First-principles data

V5Si3B (P63/mcm)
functional: r2SCAN meta-GGA
mean atomic volume: 11.9 Å³/atom

ErCoB4 (Pbam)
functional: r2SCAN meta-GGA
remark: 4f moments left out
maximum local moment m_max: 0.86 Bohr magnetons
saturation magnetisation μ_0M_s: 0.00 T
Fermi-level spin polarization magnitude: 0.00 %
energy of the lowest non-ferromagnetic order relative to the ferromagnetic state: -25 meV per magnetic atom

NdPt3B (P4mm)
functional: r2SCAN meta-GGA
shear modulus G: 66 GPa
E-modulus: 177 GPa

HgB2S2 (P-3m1)
functional: r2SCAN meta-GGA
theoretical VBM–CBM gap: 0.00 eV

Ba2Mg3F10 (C2/m)
functional: r2SCAN meta-GGA
theoretical density: 4.51 g/cm³
energy relative to the most stable decomposition products: -3 meV/atom
cohesive energy per atom: 5.19 eV/atom

BeCr2S4 (Fd-3m), (100) surface plane
functional: r2SCAN meta-GGA
surface energy σ: 0.79 J m-2

CuAu2Zn3 (P4/mmm)
functional: r2SCAN meta-GGA
mean atomic volume: 14.6 Å³/atom

NaScTi15O32 (Pm)
functional: B3LYP
ε_∞: 4.97
min. optical phonon freq. (Γ point): 82 cm^-1
maximum phonon frequency ω_max at Γ (with NAC): 1021 cm^-1

Cu3Mg2TaO6 (P63/mcm)
functional: r²SCAN+U
shear modulus G: 49 GPa
E-modulus: 131 GPa

YTiRuO6 (P21/m)
functional: HSE06 hybrid DFT
theoretical VBM–CBM gap: 2.04 eV

CuNi3O4 (P4122)
functional: r²SCAN+U+rVV10
shear modulus G: 83 GPa
E-modulus: 220 GPa

Li7Si2 (P-3m1)
functional: r2SCAN meta-GGA
formation energy per atom: -0.24 eV/atom

Nd2CuSbO7 (Imma)
functional: r²SCAN+U
remark: 4f moments left out
maximum local moment m_max: 0.98 Bohr magnetons
saturation magnetisation μ_0M_s: 0.00 T
energy of the lowest non-ferromagnetic order relative to the ferromagnetic state: -36 meV per magnetic atom

Cu3Ti-type Cu3Sn
functional: r²SCAN+rVV10
compression modulus: 132 GPa
observed: bulk modulus 113.8 GPa (ultrasonic pulse-echo)

Ni17O24 (P2/m)
functional: r²SCAN+U
compression modulus: 126 GPa

IrPSe (P213), (110) surface
functional: r²SCAN+rVV10
surface energy σ: 2.09 J m-2